Q: What does DFT-PBE give for BaSrZrRuO6 [Pmmm]?
A: The mass per unit volume is 6.196 g/cm³, the nearest-neighbor distance averaged over all atoms is 2.194 Å, the lattice parameter a is 4.109 Å, the unit cell dimension b is 5.769 Å, the cell length c is 5.803 Å and the average distance from the Ru site to its 6 nearest neighbors is 2.020 Å.

In the lab, Ga3PO7 (R3m) shows a density of 4.807 g/cm³ (single crystal, 293 K, X-ray density, single-crystal XRD) and a = 7.897, c = 6.757 Å (293 K, diffraction).
Task: estimate the DFT-PBEsol result for Ga3PO7 [R3m].
Answer: mass per unit volume 4.786 g/cm³, nearest-neighbor distance averaged over all atoms 1.718 Å, lattice parameter a 7.916 Å, cell length c 6.755 Å and average distance from the Ga site to its 4 nearest neighbors 1.885 Å

Task: estimate the DFT-PBEsol result for Mg4SeTe3 [P-6m2].
Answer: mass per unit volume 4.763 g/cm³, nearest-neighbor distance averaged over all atoms 2.888 Å, lattice parameter a 4.089 Å, cell length c 13.46 Å and average distance from the Mg site to its 8 nearest neighbors 3.016 Å

Q: What does DFT-PBEsol give for Fe3CoPd3 [I4mm]?
A: The mass per unit volume is 10.13 g/cm³, the nearest-neighbor distance averaged over all atoms is 2.525 Å, the lattice parameter a is 2.686 Å, the cell length c is 24.80 Å and the average distance from the Pd site to its 12 nearest neighbors is 2.684 Å.

Experiment gives SnS (Fm-3m) a = 5.8 Å (diffraction). Experiment gives SnS (herzenbergite, Pnma) a density of 5.22 g/cm³.
Q: What does DFT-PBE give for NaCl-type SnS?
A: The mass per unit volume is 5.031 g/cm³, the nearest-neighbor distance averaged over all atoms is 2.919 Å, the lattice parameter a is 5.839 Å and the average distance from the Sn site to its 6 nearest neighbors is 2.919 Å.

Q: What does DFT-PBEsol give for CsLaTiNbO6 [F-43m]?
A: The mass per unit volume is 6.566 g/cm³, the nearest-neighbor distance averaged over all atoms is 2.163 Å, the lattice parameter a is 8.013 Å and the average distance from the Cs site to its 12 nearest neighbors is 2.833 Å.

Measurements on PdTe2 (Cd(OH)2 (C6) type, P-3m1) find a density of 8.33 g/cm³ (single crystal, pycnometry).
Q: What does rVV10 give for PdTe2 [Pa-3]?
A: The mass per unit volume is 7.741 g/cm³, the nearest-neighbor distance averaged over all atoms is 2.801 Å, the lattice parameter a is 6.770 Å and the average distance from the Te site to its 4 nearest neighbors is 2.851 Å.

Q: What does DFT-PBEsol give for InBTeF4 [F-43m]?
A: The mass per unit volume is 5.171 g/cm³, the nearest-neighbor distance averaged over all atoms is 1.899 Å, the lattice parameter a is 7.506 Å and the average distance from the Te site to its 20 nearest neighbors is 3.149 Å.